Simulation summary

Crystal & Symmetry & System & Method & Remark & Magnetic moment [μB/atom] & measured \\
\hline
inverse trirutile Cr₂WO₆ & - & spins ferromagnetic & DFT (PBEsol) & - & 0.67 & - \\
orthorhombic CoNi₂Cu₃ & Pmmm & - & LDA (VWN) & - & 0.44 & - \\
orthorhombic SrCr₂Ta₂O₉ & Aea2 & - & r2SCAN meta-GGA & - & 0.43 & - \\
orthorhombic V₇MnO₁₂F₄ & Amm2 & - & r2SCAN meta-GGA & - & 0.58 & - \\
monoclinic AgP₂VSe₆ & C2 & - & PBE+D3(BJ) & - & 0.20 & saturation moment per atom 0.15 μB (isothermal magnetization) \\
tetragonal barium ferroniobate (Ba₂FeNbO₆) & P4/mmm & -1% biaxial strain in the (110) plane & r2SCAN+rVV10 & not the ground state & 0.47 & - \\
hexagonal Ta₂V₃C₅ & P-6m2 & on the lattice of Ta2Nb3C5 & DFT (PBEsol) & - & 0.26 & - \\
tetragonal iron difluoride (FeF₂) & P4₂/mnm & +1% uniaxial strain along [110] & DFT (PBEsol) & not the ground state & 1.33 & FeF2 (amorphous): saturation moment per atom 1.3 μB (film, approximate; saturated at high field, below 21 K, magnetization) \\
cubic SrSnCrNbO₆ & F-43m & - & PBE+U & not the ground state & 0.30 & - \\
hexagonal CoZn & P-6m2 & +1.5% biaxial strain in the (0001) plane & DFT (PBE) & - & 0.67 & - \\
CrTiNbN3 & P-3m1 & - & HSE06 hybrid DFT & - & 0.37 & - \\
ilmenite-type MnNiO₃ & - & -0.8% biaxial strain in the (0001) plane & PBEsol+U & - & 0.20 & unstrained MnNiO3 (R-3): saturation moment per atom 0.088 μB (298 K, room temperature, not ground state) \\
hexagonal LaCrGe₃ & P6₃/mmc & - & DFT (PBEsol) & - & 0.28 & saturation moment per atom 0.25 μB (hexagonal) \\
LiLa2FeO6 & R-3 & - & DFT (PBEsol) & - & 0.30 & - \\
orthorhombic Ni₃Pd & Pmm2 & - & DFT-LDA & - & 0.54 & Ni0.75Pd0.25 (alloy, Fm-3m): saturation moment per atom 0.59 μB \\
orthorhombic Lu₂CoO₄ & Pnma & - & PBE+U & - & 0.00 & - \\
MnS & P4/nmm & at 2 GPa & AM05 & - & 0.56 & - \\
tetragonal MnFePt₃Ni₃ & P-4m2 & -3% biaxial strain in the (001) plane & r2SCAN meta-GGA & - & 1.31 & - \\
Hg4CrGaO7 & P63/mmc & - & PBE+U & - & 0.23 & - \\
cubic Cs₂NaCrF₆ & Fm-3m & - & LAK & - & 0.30 & - \\
tetragonal SrMnPb₂ & P4/nmm & - & DFT (PBE) & - & 0.00 & - \\
monoclinic Bi₂RuFeO₆ & C2/m & at 3 GPa & HSE03 & - & 0.60 & - \\
hexagonal Gd₃WO₆Cl₃ & P6₃/m & - & PBE+U & - & 1.61 & - \\
VFeP2S6 & C2 & - & r2SCANh & - & 0.10 & - \\
trigonal PtNiCu & P3m1 & - & DFT (PBEsol) & - & 0.20 & - \\
rock salt chromium(III) nitride & - & - & DFT (PBEsol) & not the ground state & 0.97 & - \\
L12 Ni₃Pt & Pm-3m & - & DFT-LDA & - & 0.46 & saturation moment per atom 0.38 μB (Cu3Au type (L1_2), ordered, annealed, ordered; extrapolated to 0 K) \\
tetragonal PdPtNi₆ & P4/mmm & - & DFT (PBE) & - & 0.60 & - \\
tetragonal YBaCuFeO₅ & P4mm & -1% biaxial strain in the (001) plane & DFT (PBE) & - & 0.50 & - \\
tetragonal Fe₆AlAsN₂ & I-42m & - & DFT (PBEsol) & - & 0.41 & - \\
cubic FePtNi₆ & Fm-3m & - & revPBE & - & 0.89 & - \\
Fe & I4/mmm & - & DFT-LDA & doubtful & 0.00 & Fe (bct, I4/mmm): saturation moment per atom 2.2 μB (40 K, 0.8 nm film on MgO(001), Au capped, polarised neutron reflection) \\